According to PET-OMAD-S (machine-learned potential), MoMg3P4 [Pmn21] (+1% uniaxial deformation along [100]) (remark: without LO-TO splitting) has a maximum zone-center phonon frequency (no LO-TO splitting) of 423 cm-1. According to r2SCAN, HfLu2MgO6 [R-3] (remark: without LO-TO splitting) has a maximum zone-center phonon frequency (no LO-TO splitting) of 681 cm-1. At the PBEsol level, SnPbTe2 [R3m] (-1.2% uniaxial deformation along [1-100]) (remark: without LO-TO splitting) shows a maximum zone-center phonon frequency (no LO-TO splitting) of 129 cm-1. Experimentally, unstrained Pb0.5Sn0.5Te (alloy, cubic rocksalt, Fm-3m) has a highest zone-centre phonon of 29.04 cm⁻¹ (5 K, inelastic neutron scattering). At the PBEsol level, SrAuP [P-6m2] (remark: without LO-TO splitting) shows a maximum zone-center phonon frequency (no LO-TO splitting) of 240 cm-1.